When HgSnSe (Cmme) (-1% biaxial strain in the (001) plane) is calculated with rVV10 (remark: without LO-TO splitting), the highest zone-center phonon frequency is 133 cm⁻¹.

When ordered Sn0.375Si0.125Ge0.5 (#8) (+1.5% uniaxial strain parallel to [001]) is calculated with r²SCAN (remark: without LO-TO splitting), the highest zone-center phonon frequency is 342 cm⁻¹.

Experimentally, unstrained Ga2S3 (Cc) has a highest zone-centre phonon of 411 cm⁻¹ (powder, infrared spectroscopy). When hexagonal gallium(III) sulfide (-2% isotropic strain within the (0001) plane) is calculated with r²SCAN (remark: without LO-TO splitting), the highest zone-center phonon frequency is 411 cm⁻¹.

When BaCoNiAs2 (#119) is calculated with HSE (remark: doubtful: it relaxed to a cell whose proportions differ from the given one's by over 8%; without LO-TO splitting), the highest zone-center phonon frequency is 246 cm⁻¹.

We ran GGA-PBEsol on Mg2Hg5S7 (#160) (remark: without LO-TO splitting) and found that its highest zone-center phonon frequency is 357 cm⁻¹.

We ran HSE on CuSb2 (Pnnm) (remark: without LO-TO splitting) and found that its highest zone-center phonon frequency is 193 cm⁻¹.

We ran HSE on LaZrGe (#129) (remark: without LO-TO splitting) and found that its highest zone-center phonon frequency is 235 cm⁻¹.

When TiSn2O6 (#162) is calculated with GGA-PBEsol (remark: without LO-TO splitting), the highest zone-center phonon frequency is 698 cm⁻¹.

When BaCo2GeP (I4mm) is calculated with MACE-MPA-0 (machine-learned potential) (remark: without LO-TO splitting), the highest zone-center phonon frequency is 360 cm⁻¹.

When Li2SnGeS4 (#121) is calculated with GGA-PBEsol (remark: without LO-TO splitting), the highest zone-center phonon frequency is 407 cm⁻¹.

We ran PET-OMAD-S (machine-learned potential) on Na2HgSiSSe3 (#8) (remark: without LO-TO splitting) and found that its highest zone-center phonon frequency is 501 cm⁻¹.

When CuBi2F8 (#12) is calculated with SevenNet-l3i5 (machine-learned potential) (remark: without LO-TO splitting), the highest zone-center phonon frequency is 498 cm⁻¹.

We ran PET-OMat-S (machine-learned potential) on SnB2TiS6 (#148) (remark: without LO-TO splitting) and found that its highest zone-center phonon frequency is 798 cm⁻¹.

We ran PET-OMat-S (machine-learned potential) on La4Au3Zn (#123) (pressurized to 8 GPa) (remark: without LO-TO splitting) and found that its highest zone-center phonon frequency is 139 cm⁻¹.

We ran r²SCAN on In7P3As3Sb (#160) (remark: without LO-TO splitting) and found that its highest zone-center phonon frequency is 323 cm⁻¹.

In the lab, ZnO (P63mc) shows a highest zone-centre phonon of 552 cm⁻¹ (the silent B1 mode, at 10 K, by inelastic neutron scattering, on a single crystal). We ran PBEsol0 on ZnO (F-43m) (+2.4% uniaxial strain along [001], other dimensions held) (remark: without LO-TO splitting) and found that its highest zone-center phonon frequency is 396 cm⁻¹.

When LiAu2SbS4 (#82) is calculated with GGA-PBEsol (remark: without LO-TO splitting), the highest zone-center phonon frequency is 349 cm⁻¹.

When carbon tetrachloride (#121) is calculated with LDA (remark: without LO-TO splitting), the highest zone-center phonon frequency is 723 cm⁻¹.

When LaNiBi2 (#129) is calculated with HSE (remark: without LO-TO splitting), the highest zone-center phonon frequency is 167 cm⁻¹.

We ran GFN1-xTB (tight binding) on Ti3NbC4 (#166) (remark: without LO-TO splitting) and found that its highest zone-center phonon frequency is 620 cm⁻¹.

When Sc2ZnTiO6 (#148) is calculated with SevenNet-0 (machine-learned potential) (remark: without LO-TO splitting), the highest zone-center phonon frequency is 678 cm⁻¹.

We ran r²SCAN+rVV10 on Ti2PdTe3Se3 (R3) (remark: without LO-TO splitting) and found that its highest zone-center phonon frequency is 286 cm⁻¹.

When ZrAgAl (#187) (+0.75% uniaxial strain parallel to [0001]) is calculated with SOGGA (remark: without LO-TO splitting), the highest zone-center phonon frequency is 321 cm⁻¹.

We ran MACE-MPA-0 (machine-learned potential) on Hg5S3SeTe (R3m) (remark: without LO-TO splitting) and found that its highest zone-center phonon frequency is 251 cm⁻¹.

We ran HSE on Mn2PtGe (#123) (remark: without LO-TO splitting) and found that its highest zone-center phonon frequency is 234 cm⁻¹.

We ran r²SCAN on BaSrMgMoO6 (#216) (remark: without LO-TO splitting) and found that its highest zone-center phonon frequency is 808 cm⁻¹.

When Nb2N (R-3m) (at 8 GPa) is calculated with GGA-PBEsol (remark: without LO-TO splitting), the highest zone-center phonon frequency is 582 cm⁻¹.

When ordered Hg0.75Zn0.25Te (#38) (pressurized to 2 GPa) is calculated with r²SCAN (remark: without LO-TO splitting), the highest zone-center phonon frequency is 173 cm⁻¹.

When Y2H2O2SeS (#6) is calculated with r²SCAN (remark: without LO-TO splitting), the highest zone-center phonon frequency is 3326 cm⁻¹.

When GaSeBr (#11) is calculated with rVV10 (remark: without LO-TO splitting), the highest zone-center phonon frequency is 304 cm⁻¹.

We ran rVV10 on Pb3CdSSe3 (#44) (remark: without LO-TO splitting) and found that its highest zone-center phonon frequency is 202 cm⁻¹.

We ran r²SCAN on SrPb3Se4 (Cmmm) (remark: without LO-TO splitting) and found that its highest zone-center phonon frequency is 150 cm⁻¹.